DFT results

KTaO3 [Pm-3m], -1.5% uniaxial strain along [111]; rVV10; mean atomic volume: 12.9 Å3/atom [measured: unstrained KTaO3 (Pm-3m): volume = 12.69 Å³/atom (298 K, diffraction)]
HfZr2GeS8 [Pmm2]; MACE-MPA-0 (machine-learned potential) (remark: doubtful: it relaxed to a cell whose proportions differ from the given one's by over 8%); enthalpy of formation: -1.09 eV/atom
LiAsSe2 [P4/mmm]; DFT-PBEsol; bulk modulus K: 67 GPa
Pd2CoNiO4 [P2/m], -1.5% uniaxial strain along [001]; DFT (LDA); DOS near E<sub>F</sub> (about ±0.2 eV): 0.603 states/eV per atom; DOS spin polarization near E<sub>F</sub>: 29.34 %; largest single-site spin moment (m<sub>max</sub>): 0.390 Bohr magnetons
Br1 Cl1 Li1 Na1 [#160]; optB88-vdW; mean atomic volume: 21.5 Å3/atom
Ge5 Se2 Te3 [#166], at p = 0.5 GPa; DFT-HSE06; calculated VBM–CBM gap: 0.43 eV
C7 Ge1 Si8 [#6]; PET-OMAD-S (machine-learned potential); mean atomic volume: 11.4 Å3/atom
AlBNAs [Pmm2], at 8 GPa; DFT (LDA); calculated VBM–CBM gap: 0.00 eV
GeSi3O8 [P2/m]; DFT-PBE; electron effective mass: 0.43 m_0
In2AlN3 [P3m1]; GW (G₀W₀@PBE); calculated smallest direct gap: 0.814 eV
In [C2/m]; DFT-PBEsol; average In-site bond length (12 nearest neighbors): 3.308 Å
In3GaP4 [P-43m]; DFT (LDA) (remark: without LO-TO splitting); highest phonon wavenumber at q = 0 (without LO–TO splitting): 337 cm⁻¹
La2RuAlO6 [P4/mmm], at 8 GPa; DFT-PBE; DOS near E<sub>F</sub> (about ±0.2 eV): 0.341 states/eV per atom
SrSnS3 [R3m]; HSEsol; calculated VBM–CBM gap: 0.59 eV
Al5 As6 Ga1 [#156]; DFT-PBEsol; mean atomic volume: 22.9 Å3/atom
C5 Nb1 Ta2 W2 [#166], +3% equibiaxial strain in (0001); DFT-PBEsol; lattice strain Δd/d<sub>0</sub> of the (0001) planes: -2.377 %
anatase HfO2 [I41/amd]; DFT-PBE; electron effective mass: 0.62 m_0
breithauptite (NiSb) [#194], +1.5% equibiaxial strain in (0001); PET-OMat-S (machine-learned potential); mean atomic volume: 17.7 Å3/atom [measured: unstrained NiSb (P63/mmc): volume = 17.22 Å³/atom (diffraction)]
Ba2 O6 Pb1 Zr1 [#123]; DFT-PBEsol; calculated smallest direct gap: 1.556 eV
Hf1 O6 Sr2 Zr1 [#25]; DFT-PBE; calculated smallest direct gap: 3.909 eV
B2 TiRu, at p = 4.5 GPa; DFT-PBE; DOS near E<sub>F</sub> (about ±0.2 eV): 0.257 states/eV per atom; Fermi-surface average of v<sub>F</sub>: 7.242 10⁵ m/s
As1 I3 [#148]; PBEsol+D3(BJ) (remark: doubtful); hole conductivity effective mass (directional harmonic mean): 1.164 m_0
Al3 O6 Y1 [#146], under uniaxial strain of -2.4% in the [0001] direction; MACE-MPA-0 (machine-learned potential); minimum optical phonon frequency ω<sub>min</sub> at the Γ point (imaginary modes negative): 153.2 cm⁻¹
Fe2CoNi [P4mm]; DFT-PBE; DOS near E<sub>F</sub> (about ±0.4 eV): 0.992 states/eV per atom; DOS spin polarization near E<sub>F</sub>: -68.50 %; largest single-site spin moment (m<sub>max</sub>): 2.723 Bohr magnetons
Mg1 Os1 Sc1 Y1 [#216]; PET-MAD-S 1.6 (machine-learned potential); minimum optical phonon frequency ω<sub>min</sub> at the Γ point (imaginary modes negative): 110.3 cm⁻¹
C1 N2 Nb3 Ru1 [#107]; rVV10; DOS near E<sub>F</sub> (about ±0.2 eV): 0.602 states/eV per atom
FeCoC2O6 [R-3]; DFT (LDA); mean atomic volume: 8.8 Å3/atom
Cu1 Ni1 Se2 [#156], +1% equibiaxial strain in (0001); PET-OMat-S (machine-learned potential); E(ε) − E(0): 1.703 meV per atom; direction-averaged in-plane stress σ<sub>ip</sub> (positive for tension): 1.435 GPa
SnCdSe2, sheet, +3% uniaxial strain along a shortest lattice vector; DFT-PBEsol (remark: doubtful); ionization potential (IP): 5.44 eV
Li1 Mn1 O2 [#12], at p = 10 GPa; MACE-MPA-0 (machine-learned potential); mean atomic volume: 9.1 Å3/atom [measured: Li1 Mn1 O2 (Pmmn) at ambient pressure: volume = 9.17 Å³/atom (diffraction)]
rocksalt NbN; DFT-PBE; mean atomic volume: 10.8 Å3/atom [measured: volume = 10.52 Å³/atom (diffraction)]
L12 Mg<sub>3</sub>Sn; DFT-PBEsol; calculated VBM–CBM gap: 0.00 eV